With DFT (PBE), we obtain for In₄P₃N in P4̄3m (remark: doubtful) an average DOS within approximately ±0.2 eV of the Fermi level of 0.030 states/eV per atom.
Calculations on LiZn in R3̄m (at 3 gigapascals) with PET-OMat-S (machine-learned potential) yield a cell volume per atom of 14.2 Å3/atom. When LiZn (Fd-3m) at ambient pressure is measured, the volume is 15.14 Å³/atom (diffraction).
With PBEsol+D3(BJ), we obtain for Se₃Cl₂ in P2₁/c (under uniaxial strain of -1.2% in the [100] direction) a CBM effective mass of 0.76 m₀.
With DFT (PBE), we obtain for AgAlTe2 in I-42d a calculated direct band gap of 1.037 eV. Experiment gives it a band gap of 2.27 eV (chalcopyrite, direct).
Calculations on Ti in Fm-3m with SevenNet-l3i5 (machine-learned potential) yield a total energy with respect to the body-centered cubic phase of -0.55 meV/atom.
Calculations on TaNbSSe₃ in P3m1 with r2SCAN meta-GGA (remark: doubtful: it includes the strain energy of another functional's geometry) yield a formation energy of -0.99 eV/atom.
Calculations on ZnSnO₃ in Pnma with DFT (PBEsol) yield a total energy with respect to the C2/m structure of 2.10 meV/atom.
Calculations on HfTaC₂ in P2/m with DFT (PBE) yield a calculated density of 13.47 g/cc, a ⟨dNN⟩ of 2.261 Å, a cell parameter a of 5.582 Å, a b of 3.221 Å, a unit-cell edge length c of 7.887 Å and a β (conventional cell) of 90.11 degrees. Experiment gives Ta0.5Hf0.5C (alloy, rock salt, Fm-3m) a density of 13.6 g/cm³ (X-ray diffraction).
Calculations on cotunnite (PbCl2) in Pnma (+4.5% biaxial strain in the (001) plane) with r2SCAN meta-GGA yield a cell volume per atom of 27.9 Å3/atom. Experiment gives unstrained PbCl2 (Pnma) a volume of 25.91 Å³/atom (diffraction).
Calculations on Zr₂InS₃ in P3̄m1 (at 0.5 gigapascals) with DFT (PBE) yield a volumetric strain of -1.255 %.
With rev-vdW-DF2, we obtain for ZrS in P4/nmm (-1.5% biaxial strain in the (001) plane) an average DOS within approximately ±0.2 eV of the Fermi level of 0.683 states/eV per atom, an E_strained − E_unstrained of 7.993 meV/atom and an average in-plane normal stress (+ tensile, − compressive) of -4.129 GPa.
Calculations on Pt₃Bi₂Se₂ in I2₁3 (under uniaxial strain of +2% in the [110] direction) with SevenNet-0 (machine-learned potential) yield an E_strained − E_unstrained of -2.544 meV/atom and a tension-positive uniaxial stress of 0.315 GPa.
Calculations on rutile-type CaBr₂ with r2SCAN meta-GGA yield a cell parameter a of 6.813 Å, a unit-cell edge length c of 4.367 Å, a calculated density of 3.275 g/cc and a ⟨dNN⟩ of 2.900 Å. When CaBr2 (orthorhombic, Pnnm) is measured, the density is 3.353 g/cm³ (298 K).
With LDA+U, we obtain for MnSnCl6 in R3 (+3% biaxial strain in the (0001) plane) a net spin moment of 0.62 μB per atom.
With SCAN, we obtain for SiGe in P3m1 a calculated electronic band gap of 0.79 eV. Experiment gives Si0.5Ge0.5 (alloy, amorphous) an optical gap of 1.45 eV (film, hydrogenated a-Si,Ge:H, about 50 at.% Ge, glow discharge, Tauc plot).
Calculations on wurtzite AlSb with DFT (PBE) yield a calculated density of 4.083 g/cc, a ⟨dNN⟩ of 2.696 Å, a cell parameter a of 4.394 Å, a unit-cell edge length c of 7.234 Å and a mean distance d_avg of the 4 nearest atoms from the Sb site of 2.698 Å. Experimentally, AlSb (F-43m) has a density of 4.28 g/cm³.
Calculations on PtNiAl₃ in P3m1 with DFT (PBE) yield a wavenumber of the lowest-lying optical phonon at the Brillouin zone centre (negative if imaginary) of 142.0 cm-1.
With WC, we obtain for SnGe2SiO8 in Cmmm a calculated electronic band gap of 1.75 eV.
Calculations on Hf2Pt2SSe7 in P3m1 (+1.5% biaxial strain in the (0001) plane, other dimensions held) with PBE+D3(BJ) yield an average DOS within approximately ±0.4 eV of the Fermi level of 0.150 states/eV per atom, an E_strained − E_unstrained of 5.052 meV/atom and an average in-plane normal stress (+ tensile, − compressive) of 2.462 GPa.
Calculations on Nb3VO8 in P2/m (-1.5% biaxial strain in the (001) plane) with DFT (PBE) yield a cell parameter a of 4.758 Å, a b of 2.940 Å, a unit-cell edge length c of 9.844 Å, a calculated density of 5.519 g/cc, a ⟨dNN⟩ of 1.988 Å and a minimum first-shell distance around V of 2.003 Å.
Calculations on Li₇SbO₆ in R3 with DFT (PBEsol) yield a formation energy of -1.93 eV/atom.
Calculations on Hf₅As₅O₂ in C2/m with DFT (PBE) yield an average DOS within approximately ±0.4 eV of the Fermi level of 0.390 states/eV per atom.
Calculations on ScInAlN₃ in P3m1 with DFT-LDA yield a cell parameter a of 3.099 Å, a unit-cell edge length c of 7.553 Å, a calculated density of 6.048 g/cc, a ⟨dNN⟩ of 2.155 Å, a minimum first-shell distance around N of 2.093 Å and a longest N–X distance (X = first-shell neighbor) of 2.291 Å.
With r2SCAN meta-GGA, we obtain for GaPO₄ in I4̄ a CBM effective mass of 0.55 m₀.
With DFT (PBE), we obtain for an atomically thin sheet of InSbSTe₂ a cell parameter a of 4.196 Å, a ⟨dNN⟩ of 2.865 Å and a thickness t measured between outermost atomic centres of 6.827 Å.
With DFT (PBEsol), we obtain for InGa₆AlN₈ in Cm (under uniaxial strain of -1.5% in the [100] direction) a cell volume per atom of 11.6 Å3/atom.
Calculations on Pb5C4Ge in R3m with MACE-MPA-0 (machine-learned potential) yield a bulk modulus of 66 GPa.
With DFT (PBE), we obtain for Cu3Au-type Pt₃Mn a C44 of 115.1 GPa, a largest atomic spin magnetic moment of 3.807 μB, an intraband plasma frequency ωp (isotropic average) of 6.008 eV, a ρ0λ averaged over transport directions of 7.617 10⁻¹⁶ Ω m², a Poisson's ratio (Hill) of 0.314 and a polycrystalline longitudinal sound velocity of 4.398 km s⁻¹. Experimentally, Pt3Mn (Pm-3m) has an ordered moment of 3.6 μB (Cu3Au type, for Mn, 77 K, neutron diffraction and magnetization).
With PBE+D3(BJ), we obtain for VMo₃S₈ in Imm2 a calculated density of 4.854 g/cc, a ⟨dNN⟩ of 2.374 Å, a cell parameter a of 3.147 Å, a b of 23.72 Å, a unit-cell edge length c of 5.455 Å and a mean distance d_avg of the 6 nearest atoms from the V site of 2.343 Å.
With GLLB-SC, we obtain for AgH in P63mc a calculated direct band gap of 2.927 eV.
With MACE-MPA-0 (machine-learned potential), we obtain for MgZnSe2 in R3m a C44 of 17.65 GPa.
Calculations on TiNiSi₂ in P4/mmm (under uniaxial strain of +2.4% in the [001] direction) with DFT-LDA yield a cell volume per atom of 12.3 Å3/atom.